Calculated properties

1. HgSnN2 in I-42d: r2SCAN meta-GGA (remark: without LO-TO splitting) top zone-centre optical mode 678 1/cm
2. CdLa3O in Pm-3m, cubic: DFT (PBEsol) (remark: without LO-TO splitting) top zone-centre optical mode 361 1/cm
3. HfRuI6 in P-31m, trigonal, ε_biax = -0.75% in the (0001) plane: rVV10 (remark: without LO-TO splitting) top zone-centre optical mode 187 1/cm
4. Li2Lu2STe3 in C2, monoclinic: MACE-MPA-0 (machine-learned potential) (remark: without LO-TO splitting) top zone-centre optical mode 294 1/cm
5. SrCuO2 in P4/mmm, on the lattice of CaCuO2: PBEsol+D4 (remark: without LO-TO splitting) top zone-centre optical mode 591 1/cm [experimental value: unstrained SrCuO2 (Cmcm): highest zone-centre phonon = 580 cm⁻¹ (single crystal, polarized far-infrared reflectivity fit)]
6. SrYAl4 in F-43m, cubic: HSE06 hybrid DFT (remark: without LO-TO splitting) top zone-centre optical mode 344 1/cm
7. ZrIrLiAl in F-43m, cubic: r2SCAN meta-GGA (remark: without LO-TO splitting) top zone-centre optical mode 421 1/cm
8. CsRb2Bi in Fm-3m, cubic: SG4 (remark: without LO-TO splitting) top zone-centre optical mode 71 1/cm
9. CsRb2ReO4 in I-4, tetragonal: MACE-MPA-0+D3(BJ) (machine-learned potential) (remark: without LO-TO splitting) top zone-centre optical mode 795 1/cm
10. InGaY4N6 in Cm: PET-OMat-S (machine-learned potential) (remark: without LO-TO splitting) top zone-centre optical mode 619 1/cm
11. Na2PdH6 in Fm-3m, cubic: DFT (PBEsol) (remark: without LO-TO splitting) top zone-centre optical mode 1962 1/cm
12. Bi2Ti4O11 in C2/m, -2% biaxial strain in the (001) plane: DFT (PBEsol) (remark: without LO-TO splitting) top zone-centre optical mode 891 1/cm
13. Lu10CuAu in I4/mmm, tetragonal, [001] axis strained uniaxially by +2.4%: r2SCAN meta-GGA (remark: without LO-TO splitting) top zone-centre optical mode 119 1/cm
14. CaZn3Te4 in P-4m2, tetragonal: DFT (PBEsol) (remark: without LO-TO splitting) top zone-centre optical mode 240 1/cm
15. beryllium oxide (BeO) in I4/m, tetragonal, ε_biax = +4.5% in the (001) plane: DFT (PBEsol) (remark: without LO-TO splitting) top zone-centre optical mode 946 1/cm [experimental value: unstrained BeO (bromellite, P63mc): highest zone-centre phonon = 1097 cm⁻¹ (Raman)]
16. Pd3Cu5 in Cmmm, orthorhombic, [001] axis strained uniaxially by +2.4%: MEAM (force field) (remark: without LO-TO splitting) top zone-centre optical mode 205 1/cm
17. VFe2Ni in P4/mmm, at 2.5 GPa: r2SCAN meta-GGA (remark: doubtful; without LO-TO splitting) top zone-centre optical mode 313 1/cm
18. 3R-MoS2 in R3m, -1.5% uniaxial strain along [11-20]: SevenNet-0+D3(BJ) (machine-learned potential) (remark: without LO-TO splitting) top zone-centre optical mode 419 1/cm [experimental value: unstrained MoS2 (P63/mmc): highest zone-centre phonon = 470 cm⁻¹ (300 K, infrared reflectivity)]
19. GaAl3SbAs3 in R3m, rhombohedral: DFT (PBEsol) (remark: without LO-TO splitting) top zone-centre optical mode 361 1/cm
20. SrCa2O3 in Immm, orthorhombic: r2SCAN meta-GGA (remark: without LO-TO splitting) top zone-centre optical mode 539 1/cm
21. RbNaZnO2 in C2/c, monoclinic: SevenNet-0 (machine-learned potential) (remark: without LO-TO splitting) top zone-centre optical mode 493 1/cm
22. CoPb2 in I4/mcm, tetragonal, at the lattice parameters of CoSn2: HSE06 hybrid DFT (remark: without LO-TO splitting) top zone-centre optical mode 231 1/cm
23. LaAuO2 in R-3m, rhombohedral: MACE-MPA-0 (machine-learned potential) (remark: without LO-TO splitting) top zone-centre optical mode 590 1/cm
24. Cs2LiWF6 in Fm-3m: r2SCAN meta-GGA (remark: without LO-TO splitting) top zone-centre optical mode 496 1/cm
25. Y2B3C in Imm2, orthorhombic: r2SCAN meta-GGA (remark: without LO-TO splitting) top zone-centre optical mode 779 1/cm
26. ZrRhPdAu in Pmmm: HSE06 hybrid DFT (remark: without LO-TO splitting) top zone-centre optical mode 198 1/cm
27. Hf2SnTiO8 in Cmm2, orthorhombic: DFT (PBEsol) (remark: without LO-TO splitting) top zone-centre optical mode 778 1/cm
28. Hf10PbSi in C2/m, monoclinic, at the lattice parameters of Ti10PbSi: SevenNet-0 (machine-learned potential) (remark: doubtful: it relaxed to a cell whose proportions differ from the given one's by over 8%; without LO-TO splitting) top zone-centre optical mode 365 1/cm
29. KCuO in I4/mmm: HISS (remark: without LO-TO splitting) top zone-centre optical mode 617 1/cm
30. Ga2PAs in P3m1, trigonal: MACE-MPA-0+D3(BJ) (machine-learned potential) (remark: without LO-TO splitting) top zone-centre optical mode 365 1/cm
31. hcp hafnium in P63/mmc, hexagonal, +1% biaxial (10-10) strain at constant perpendicular cell length: HSE06 hybrid DFT (remark: without LO-TO splitting) top zone-centre optical mode 96 1/cm
32. Mg2Cd4TeSSe4 in C2/m, monoclinic, -2.25% biaxial (001) strain at constant perpendicular cell length: r2SCAN meta-GGA (remark: without LO-TO splitting) top zone-centre optical mode 250 1/cm